cubic CaIn2O4 (space group No. 227) | r2SCAN (remark: without LO-TO splitting) | top zone-centre optical mode 598 cm-1
tetragonal FeCo3Ga2 (space group No. 123) | r2SCAN (remark: without LO-TO splitting) | top zone-centre optical mode 302 cm-1
rhombohedral LiOsF6 (space group No. 148) | r2SCAN (remark: without LO-TO splitting) | top zone-centre optical mode 690 cm-1
tetragonal PrTeCl (space group No. 129) | r2SCAN+rVV10 (remark: without LO-TO splitting) | top zone-centre optical mode 253 cm-1
tetragonal La2Hf2O5Se2 (space group No. 139) | r2SCAN (remark: without LO-TO splitting) | top zone-centre optical mode 863 cm-1
CrP3O9 (space group Cc) | r2SCAN+U (remark: has imaginary modes; without LO-TO splitting) | top zone-centre optical mode 1335 cm-1
rhombohedral CaMgS2 (space group No. 166) | r2SCAN (remark: without LO-TO splitting) | top zone-centre optical mode 317 cm-1
monoclinic Li2WO3(TeO3) (space group No. 14) | r2SCAN (remark: without LO-TO splitting) | top zone-centre optical mode 957 cm-1
orthorhombic BaMn2PN (space group No. 63) | r2SCAN (remark: has imaginary modes; without LO-TO splitting) | top zone-centre optical mode 472 cm-1
trigonal SrPdTeO6 (space group No. 149) | r2SCAN (remark: without LO-TO splitting) | top zone-centre optical mode 677 cm-1
La2ScTaO7 (space group Imma) | r2SCAN (remark: without LO-TO splitting) | top zone-centre optical mode 836 cm-1
triclinic SrFe(SeO4)2 (space group No. 2) | r2SCAN+U (remark: without LO-TO splitting) | top zone-centre optical mode 893 cm-1
Cs2PdC2 (space group P-3m1) | r2SCAN (remark: without LO-TO splitting) | top zone-centre optical mode 1860 cm-1; vs experiment: highest zone-centre phonon 1841 cm⁻¹ (powder, Raman)
orthorhombic RbSrPO4 (space group No. 62) | r2SCAN (remark: has imaginary modes; without LO-TO splitting) | top zone-centre optical mode 1066 cm-1
In2CrF8 (space group C2/m) | r2SCAN+U (remark: without LO-TO splitting) | top zone-centre optical mode 595 cm-1
HfZrO4 (space group P-1) | r2SCAN (remark: without LO-TO splitting) | top zone-centre optical mode 759 cm-1
HfGe2O6 (space group C2/c) | r2SCAN (remark: without LO-TO splitting) | top zone-centre optical mode 980 cm-1
tetragonal KTl(CN)4 (space group No. 88) | r2SCAN (remark: without LO-TO splitting) | top zone-centre optical mode 2243 cm-1
monoclinic La2Mn3Sb3O14 (space group No. 12) | r2SCAN+U (remark: has imaginary modes; without LO-TO splitting) | top zone-centre optical mode 774 cm-1
tetragonal Cd2SeS (space group No. 115) | r2SCAN+rVV10 (remark: without LO-TO splitting) | top zone-centre optical mode 254 cm-1
tetragonal Ca2Ge7O16 (space group No. 117) | r2SCAN (remark: without LO-TO splitting) | top zone-centre optical mode 871 cm-1
trigonal Ni2Ga3 (space group No. 164) | r2SCAN (remark: without LO-TO splitting) | top zone-centre optical mode 275 cm-1
CuAuF4 (space group P-1) | r2SCAN (remark: without LO-TO splitting) | top zone-centre optical mode 512 cm-1
rhombohedral MgO (space group No. 166) | r2SCAN (remark: without LO-TO splitting) | top zone-centre optical mode 711 cm-1; vs experiment: MgO (rocksalt, Fm-3m): highest zone-centre phonon 396.5 cm⁻¹ (single crystal, 295 K, infrared reflectance)